Calculated properties

- ilmenite MgTiO3, [0001] axis strained uniaxially by -4.5%: PBEsol+DMFT calculated band gap Eg 4.59 eV [experiment: unstrained MgTiO3 (R-3): band gap 3.7 eV (298 K)]
- Co1 I3 [R-3], pressure: 4.5 GPa: DD-r2SCANH calculated band gap Eg 1.06 eV
- As1 In1 Te1 Zn1 [R3m], constrained to the ZnInAsSe lattice: N12-SX calculated band gap Eg 1.39 eV
- rock-salt TaC [Fm-3m], +1.6% biaxial strain in the (110) plane: optB86b-vdW calculated band gap Eg 0.00 eV
- CsMgAgTe2 [Cmme]: HSE06 calculated band gap Eg 3.05 eV
- Ac2O3 [P-3m1]: r2SCAN calculated band gap Eg 4.08 eV
- Al1 Ga1 In2 Sb4 [Cm]: B1WC calculated band gap Eg 0.60 eV
- Cd1 Mg3 S3 Te1 [R3m], [11-20] axis strained uniaxially by -1%: r2SCAN50 calculated band gap Eg 4.86 eV
- Ruddlesden-Popper Ba2SnO4: mBJ calculated band gap Eg 4.00 eV
- ordered Ba0.75Ca0.25Si2 [R32]: r2SCAN (remark: doubtful: the gap is so narrow that the bands may be crossed or inverted) calculated band gap Eg 0.09 eV
- Au1 Cs1 I1 Rb1 [F-43m]: r2SCAN0 calculated band gap Eg 4.39 eV
- Cu2InAlTe4 [I-4]: BEEF-vdW calculated band gap Eg 0.45 eV
- TiNb3C3 [R3m]: HSE06 calculated band gap Eg 0.00 eV
- In1 N6 Y5 [P2/m], (010) plane strained biaxially by +2.4%, remaining dimensions unchanged: optB88-vdW calculated band gap Eg 0.67 eV
- N2 O1 Ta1 Y1 [Pmc2_1]: DD-RSH-CAM calculated band gap Eg 2.69 eV [experiment: N2 O1 Ta1 Y1 (alloy, Pnma): band gap 2.1 eV (diffuse reflectance)]
- Ge1 Hf2 [I4/mcm], shear strain of +1.5% between the [001] and [110] directions: r2SCAN calculated band gap Eg 0.00 eV [experiment: unstrained Ge1 Hf2 (I4/mcm): band gap 0 eV (metallic, no gap)]
- ordered Si0.5Ge0.25Sn0.25 [Fmm2], [001] axis strained uniaxially by +0.5%: OFR2 calculated band gap Eg 0.00 eV
- Mo1 N1 Ti1 [P4/nmm]: HSE06 calculated band gap Eg 0.00 eV
- Bi4 P2 S1 Se3 [Cm]: evGW@r2SCAN (remark: doubtful: the step to a band edge, which was taken from another method's bands, may not hold here) calculated band gap Eg 0.64 eV
- TaNb2MoP4 [P3m1]: HSE06 calculated band gap Eg 0.00 eV
- Pb6 S1 Se1 Te4 [P3m1]: HSE06 calculated band gap Eg 1.08 eV
- wolframite-type ScNbO4 [P2/c], +2% uniaxial strain along [001]: r2SCAN+SOC calculated band gap Eg 3.95 eV [experiment: unstrained ScNbO4 (monoclinic wolframite-type, P2/c): band gap 4.8 eV (powder, UV-vis diffuse reflectance)]
- PbSe2O6 [P21/c]: HSE06 calculated band gap Eg 2.71 eV
- In3 P1 Sb2 [I-4m2]: HSE06 calculated band gap Eg 0.31 eV
- K2YTlI6 [R3]: r2SCAN calculated band gap Eg 3.40 eV
- zinc-blende SiGe [F-43m], at 3 GPa: GLLB-SC calculated band gap Eg 0.87 eV [experiment: Si0.5Ge0.5 (alloy, amorphous): optical gap 1.45 eV (film, hydrogenated a-Si,Ge:H, about 50 at.% Ge, glow discharge, Tauc plot)]
- Ge1 Hf5 N8 [R-3m]: HSE06 calculated band gap Eg 1.74 eV
- Cs3 F4 Tl1 [R3m], (0001) in-plane biaxial strain of -2%: RS-DDH calculated band gap Eg 6.88 eV
- Be1 Bi2 Cs2 K2 [R3m]: HSE06 calculated band gap Eg 1.08 eV
- Al1 As2 B4 Sb3 [Imm2], uniaxial ε_[001] = +2.25%, ε⊥ = 0: AM05 calculated band gap Eg 0.00 eV
- Al2 As5 Ga2 In1 [I-4m2]: HSE06 calculated band gap Eg 1.51 eV
- ordered W0.5Mo0.5Se2 [Cm], pressure: 6 GPa: r2SCAN+D3(BJ) calculated band gap Eg 0.76 eV [experiment: W0.5Mo0.5Se2 (monolayer, P63/mmc): optical gap 1.57 eV (monolayer, 300 K, photoluminescence)]